As measured, CuGaTe2 (I-42d) has a = 6.013, c = 11.92 Å (chalcopyrite). Within rev-vdW-DF2, chalcopyrite copper gallium telluride is found to have a unit cell dimension a of 6.058 Å and a cell length c of 12.096 Å.
In experiments on IrS2 (Pnma), the optical gap is 0.9 eV (298 K). Within HSE06+D3, orthorhombic IrS2 (iridium disulfide) [Pnma] is found to have a calculated smallest direct gap of 1.49 eV.
In the lab, CoS2 (Pa-3) shows a bulk modulus of 118.3 GPa (cattierite, single crystal, isothermal, linear P-V fit to 3.6 GPa, static compression). Within rVV10, cattierite (cobalt disulfide) is found to have an incompressibility of 115 GPa.
Measurements on KI (Fm-3m) find a static permittivity of 4.94 (cubic, at 2 MHz). Within r2SCAN+rVV10, rock-salt potassium iodide is found to have a static dielectric constant κ of 4.7.
In experiments on LuFe2 (Fd-3m), the saturation moment per atom is 1 μB (upper end of the range 2.85-3.00 quoted from two earlier measurements). C15 LuFe2 [Fd-3m] was studied in optB86b-vdW, where its total magnetic moment per atom equals 0.96 μB/atom.
tetragonal CeRu2Si2 [I4/mmm] was studied in GGA-PBEsol, where its E_f equals -0.87 eV/atom.
In the lab, ZrSe3 (P21/m) shows a = 5.415, b = 3.753 Å (monoclinic quasi-1D ZrSe3, 300 K, powder XRD, on the paper's own axes). monoclinic ZrSe3 (zirconium triselenide) [P2_1/m] was studied in r2SCAN-L, where its unit cell dimension a equals 5.494 Å, its lattice constant b equals 3.776 Å, its cell length c equals 9.729 Å and its lattice parameter β equals 97.80 degrees.
Within PBE0, Ba2GdInTe5 [Cmc21] (on the r2SCAN+rVV10 structure) is found to have a calculated band-gap energy of 2.02 eV.